DFT (r2SCAN) predicts that BaAl2As2O7 (R32) has a bulk modulus of 69 GPa. DFT (r2SCAN) predicts that Zr4C3N (Pm-3m) has a bulk modulus of 241 GPa. r2SCAN+rVV10 gives Ca$_2$BeCrN$_4$ (No. 82) a bulk modulus of 127 GPa. r2SCAN+rVV10 gives CuSeO4·H2O (P-1) a bulk modulus of 45 GPa. DFT (r2SCAN) gives D03 YMg$_3$ (No. 225) a bulk modulus of 43 GPa. DFT (r2SCAN) predicts that Ti3TaP4 (R3m) has a bulk modulus of 157 GPa. DFT (r2SCAN) gives TiVAlN (P-3m1) a bulk modulus of 179 GPa. DFT (r2SCAN) predicts that NpON (No. 129) has a bulk modulus of 216 GPa. DFT (r2SCAN) gives RbLiO (P4/nmm) a bulk modulus of 20 GPa. r2SCAN+rVV10 predicts that EuHgPb (P63mc) has a bulk modulus of 47 GPa. DFT (PBE) gives MgHfCu (No. 129) a bulk modulus of 74 GPa. r2SCAN+rVV10 predicts that Si$_6$BiAs$_3$ (No. 164) has a bulk modulus of 39 GPa. DFT (r2SCAN) gives LuNi$_3$Zn$_2$ (No. 191) a bulk modulus of 141 GPa. DFT (r2SCAN) predicts that V$_2$CrBC$_2$ (No. 63) has a bulk modulus of 272 GPa. DFT (r2SCAN) predicts that ordered Ba$_{0.5}$Ca$_{0.5}$ZrO$_3$ (No. 26) has a bulk modulus of 152 GPa. DFT (r2SCAN) predicts that CeZr$_2$O$_6$ (No. 137) has a bulk modulus of 176 GPa. DFT (r2SCAN) predicts that TiPd$_2$ (No. 71) has a bulk modulus of 178 GPa. r2SCAN+rVV10 gives KOsF$_6$ (No. 148) a bulk modulus of 26 GPa. DFT (r2SCAN) predicts that TaON (No. 29) has a bulk modulus of 284 GPa. DFT (r2SCAN) gives RbPd2HgTl (I-4m2) a bulk modulus of 50 GPa. DFT (r2SCAN) gives NiPdSi (No. 62) (without spin polarization) a bulk modulus of 203 GPa. DFT (PBE) predicts that AlAsO$_4$ (No. 65) has a bulk modulus of 200 GPa. Experiment gives AlAsO4 (low-quartz type, P3121) a bulk modulus of 36 GPa (single crystal, single-crystal X-ray diffraction in diamond-anvil cell). DFT (r2SCAN) predicts that KNaThF$_6$ (No. 147) has a bulk modulus of 45 GPa. r2SCAN+rVV10 gives Zn$_8$(ClO$_4$)(NO$_3$)$_{15}$ (No. 146) a bulk modulus of 51 GPa.